GeSi5 (space group P3m1), at 2 GPa by GFN1-xTB (tight binding) -> volume 21.8 Å³/atom
VSi (space group Amm2) by PBE+D2 -> density of states within about 0.4 eV of the Fermi level 0.635 states/eV per atom
AgYSi2O6 (space group P4/mmm), under 4 GPa pressure by PET-OMat-S (machine-learned potential) -> shear modulus (Hill average) 133.1 GPa, Young's modulus (Hill average) 337.5 GPa, elastic constant C11 363.8 GPa, elastic constant C12 171.3 GPa, elastic constant C13 190.2 GPa, elastic constant C33 347.1 GPa
wurtzite indium antimonide by PET-OMAD-S (machine-learned potential) -> volume 34.6 Å³/atom; vs observed: InSb (F-43m): volume 33.85 Å³/atom (diffraction)
ZrSiS (zirconium silicon sulfide) (space group P4/nmm), +1% isotropic strain within the (001) plane by revPBE -> lowest optical phonon at the zone centre (negative if imaginary) 125.9 cm⁻¹
Mo3ReS4Se4 (space group P3m1) by GFN1-xTB (tight binding) (remark: doubtful: it relaxed to a cell whose proportions differ from the given one's by over 8%) -> density of states within about 0.4 eV of the Fermi level 0.276 states/eV per atom
Cu2Co3Ni3 (space group P4mm) by PBEsol -> net moment 0.81 μB/atom
SrHfRu6Si4 (space group P6/mmm) by PBEsol -> volume 15.7 Å³/atom
MoAs (molybdenum monoarsenide) (space group I4_1md), in the unit cell of NbAs by LDA -> mean distance to the nearest neighbour 2.593 Å, mean distance from the Mo site to its 6 nearest neighbours 2.595 Å
NbWSe3Te (space group P3m1), -1% isotropic strain within the (0001) plane by vdW-DF -> calculated band gap 0.00 eV
YNiGe3 (space group Cmmm) by PBE -> net moment 0.00 μB/atom
WNbC2 (space group R-3m) by PBEsol -> density of states within about 0.2 eV of the Fermi level 0.428 states/eV per atom
ZrTiO4 (space group P-3m1) by r2SCAN+rVV10 (remark: doubtful: it includes the strain energy of another functional's geometry) -> energy of formation -3.31 eV/atom; vs observed: ZrTiO4 (Pbcn): formation enthalpy -3.4964 eV/atom (298 K)
Cr5Se8 (space group P-3m1), at 2 GPa by PBE -> lattice constant a 7.215 Å, lattice constant c 5.589 Å, density 5.877 g/cm³, mean distance to the nearest neighbour 2.500 Å, mean distance from the Se site to its first shell of neighbours 2.509 Å
ordered Ge2.5Si0.5N4 (space group R-3m) by MACE-MPA-0+D3(BJ) (machine-learned potential) -> bulk modulus 218 GPa
RbK5Cl6 (space group C2/m) by PBE0 -> calculated band gap 7.22 eV
CuAu-I ordered InGaAs2 (space group P-4m2) by MACE-MPA-0 (machine-learned potential) -> volume 26.8 Å³/atom
BaHfZn2 (space group P4/mmm) by r²SCAN (remark: without LO-TO splitting) -> top optical phonon 155 cm-1
Ti3AlN (space group Pm-3m), under 1.5 GPa pressure by PBEsol+U -> volume 13.9 Å³/atom
AgVF5 (space group Pnma) by r²SCAN -> net moment 0.00 μB/atom
BAlNP (space group Pmc21) by MACE-MPA-0 (machine-learned potential) -> shear modulus (Hill average) 43.53 GPa, Young's modulus (Hill average) 115.3 GPa, Poisson's ratio (Hill average) 0.325, longitudinal speed of sound in a polycrystal 7.649 km/s, transverse speed of sound in a polycrystal 3.897 km/s, elastic Debye temperature 568.0 K
ordered PtNiGe0.5Si1.5 (space group Pm) by PBE -> volume 14.2 Å³/atom
monoclinic tungsten diphosphide, ε_[001] = -2.4%, uniaxial by r²SCAN -> volume 14.6 Å³/atom; vs observed: unstrained WP2 (C2/m): volume 14.60 Å³/atom (diffraction)
LaSi2NbO8 (space group I-4m2) by MACE-MPA-0+D3(BJ) (machine-learned potential) -> energy of formation -2.97 eV/atom
rutile germanium dioxide, under 5 GPa pressure by r2SCAN+D3(BJ)-ATM -> volume 9.1 Å³/atom; vs observed: GeO2 (P42/mnm) at ambient pressure: volume 9.21 Å³/atom (diffraction)
rock-salt NbC (space group Fm-3m) by SCAN -> density of states within about 0.2 eV of the Fermi level 0.346 states/eV per atom, mean Fermi velocity 8.626 10⁵ m/s
NbWSSe3 (space group P3m1) by optB86b-vdW -> density of states within about 0.2 eV of the Fermi level 0.490 states/eV per atom
Ag3Cu2NiSn2 (space group Pm), -2.25% biaxial (001) strain at constant perpendicular cell length by PET-OMat-S (machine-learned potential) -> energy relative to the unstrained cell 11.45 meV/atom, mean in-plane stress, positive in tension -5.224 GPa
Ga7N2P5 (space group R3m), +0.5% isotropic strain within the (0001) plane by PBEsol -> lattice constant a 3.690 Å, lattice constant c 62.81 Å, density 4.513 g/cm³, mean distance to the nearest neighbour 2.189 Å, shortest distance from Ga to its first shell of neighbours 1.933 Å, longest distance from Ga to its first shell of neighbours 2.348 Å
GeTi3O8 (space group Pmmm) by PBE -> volume 10.5 Å³/atom
WMoTe4 (space group P-6m2) by r2SCAN+rVV10 (remark: doubtful) -> mean electron mass 0.48 m_e
Mo3TaCo12 (space group R-3m) by SevenNet-0 (machine-learned potential) (remark: without LO-TO splitting) -> top optical phonon 253 cm-1